{"compound": "B2NP", "space_group": "#187", "method": "rVV10", "cell length a [angstrom]": 2.928, "lattice constant c [angstrom]": 6.852, "ρ [g cm⁻³]": 2.174, "average nearest-neighbor distance ⟨dNN⟩ [angstrom]": 1.690}
{"compound": "CdTeMoO6", "space_group": "#113", "system": "biaxial ε∥ = -1.2%, (001) plane", "measured": "unstrained CdTeMoO6 (tetragonal, P-421m): density 5.59 g/cm³ (directly measured density); unstrained CdTeMoO6 (P-421m): a = 5.284, c = 9.059 Å (powder X-ray diffraction)", "method": "rev-vdW-DF2", "cell length a [angstrom]": 5.237, "lattice constant c [angstrom]": 9.138, "ρ [g cm⁻³]": 5.724, "average nearest-neighbor distance ⟨dNN⟩ [angstrom]": 1.879, "shortest Mo–neighbor distance in the first coordination shell [angstrom]": 1.731, "longest Mo bond length in the first coordination shell [angstrom]": 1.862}
{"compound": "ordered TiSi0.5Ge1.5", "space_group": "#5", "method": "DFT (r2SCAN)", "cell length a [angstrom]": 4.977, "b-axis length [angstrom]": 8.526, "lattice constant c [angstrom]": 5.006, "ρ [g cm⁻³]": 6.154, "average nearest-neighbor distance ⟨dNN⟩ [angstrom]": 2.598, "conventional unit-cell parameter β [°]": 119.8}
{"compound": "AlGaCu2S4", "space_group": "#82", "method": "DFT-PBE", "cell length a [angstrom]": 5.356, "lattice constant c [angstrom]": 10.59, "ρ [g cm⁻³]": 3.849, "average nearest-neighbor distance ⟨dNN⟩ [angstrom]": 2.297}
{"compound": "paraelectric LiNbO3", "space_group": "R-3c", "system": "at 8 GPa", "measured": "LiNbO3 (R-3c) at ambient pressure: a = 5.138, c = 13.499 Å (diffraction); LiNbO3 (R3c) at ambient pressure: density 4700 kg/m³ (single crystal, trigonal 3m)", "method": "DFT-PBEsol", "cell length a [angstrom]": 5.105, "lattice constant c [angstrom]": 13.42, "ρ [g cm⁻³]": 4.863, "average nearest-neighbor distance ⟨dNN⟩ [angstrom]": 1.913, "shortest Li–neighbor distance in the first coordination shell [angstrom]": 1.901, "longest Li bond length in the first coordination shell [angstrom]": 1.901}
{"compound": "beta-GaS", "system": "uniaxial [1-100] strain of -0.75%", "measured": "unstrained GaS (GaS type, P63/mmc): a = 3.585 Å; unstrained GaS (hexagonal, P63/mmc): density 3.75 g/cm³", "method": "PBE+D3(BJ)", "cell length a [angstrom]": 3.568, "lattice constant c [angstrom]": 15.44, "ρ [g cm⁻³]": 3.953, "average nearest-neighbor distance ⟨dNN⟩ [angstrom]": 2.334, "shortest S–neighbor distance in the first coordination shell [angstrom]": 2.334, "longest S bond length in the first coordination shell [angstrom]": 2.339}
{"compound": "Zn2HgSe3", "space_group": "#71", "system": "external pressure of 7.5 GPa", "method": "DFT-PBEsol", "cell length a [angstrom]": 3.703, "b-axis length [angstrom]": 5.268, "lattice constant c [angstrom]": 11.31, "ρ [g cm⁻³]": 8.555, "average nearest-neighbor distance ⟨dNN⟩ [angstrom]": 2.565, "shortest Se–neighbor distance in the first coordination shell [angstrom]": 2.532}
{"compound": "GaInPSb", "space_group": "#25", "method": "DFT-PBEsol", "cell length a [angstrom]": 4.186, "b-axis length [angstrom]": 4.253, "lattice constant c [angstrom]": 6.030, "ρ [g cm⁻³]": 5.217, "average nearest-neighbor distance ⟨dNN⟩ [angstrom]": 2.519, "shortest P–neighbor distance in the first coordination shell [angstrom]": 2.444}
{"compound": "Ga3InCu4O8", "space_group": "#164", "system": "biaxial ε∥ = +1.5%, (0001) plane", "method": "DFT-PBE", "cell length a [angstrom]": 3.150, "lattice constant c [angstrom]": 23.11, "ρ [g cm⁻³]": 5.904, "average nearest-neighbor distance ⟨dNN⟩ [angstrom]": 1.920, "shortest Cu–neighbor distance in the first coordination shell [angstrom]": 1.862, "longest Cu bond length in the first coordination shell [angstrom]": 1.865}
{"compound": "MgCu3PdV3", "space_group": "#99", "system": "biaxial ε∥ = -2.4%, (001) plane", "method": "DFT-PBEsol", "cell length a [angstrom]": 3.675, "lattice constant c [angstrom]": 7.700, "ρ [g cm⁻³]": 7.569, "average nearest-neighbor distance ⟨dNN⟩ [angstrom]": 2.574, "shortest Mg–neighbor distance in the first coordination shell [angstrom]": 2.576, "longest Mg bond length in the first coordination shell [angstrom]": 2.807}
{"compound": "Al6P5N", "space_group": "#157", "system": "biaxial ε∥ = -1.2%, (0001) plane", "method": "DFT-PBEsol", "cell length a [angstrom]": 6.376, "lattice constant c [angstrom]": 6.131, "ρ [g cm⁻³]": 2.545, "average nearest-neighbor distance ⟨dNN⟩ [angstrom]": 2.161, "shortest N–neighbor distance in the first coordination shell [angstrom]": 1.928, "longest N bond length in the first coordination shell [angstrom]": 1.939}
{"compound": "RbLiF2", "space_group": "C2/c", "system": "+1% uniaxial strain along [100]", "measured": "RbLiF2 (C2/c): a = 5.83, b = 11.16, c = 7.86 Å (diffraction, on the paper's own axes)", "method": "DFT-PBEsol", "cell length a [angstrom]": 5.845, "b-axis length [angstrom]": 11.09, "lattice constant c [angstrom]": 7.757, "ρ [g cm⁻³]": 3.467, "average nearest-neighbor distance ⟨dNN⟩ [angstrom]": 2.074, "shortest Li–neighbor distance in the first coordination shell [angstrom]": 1.812}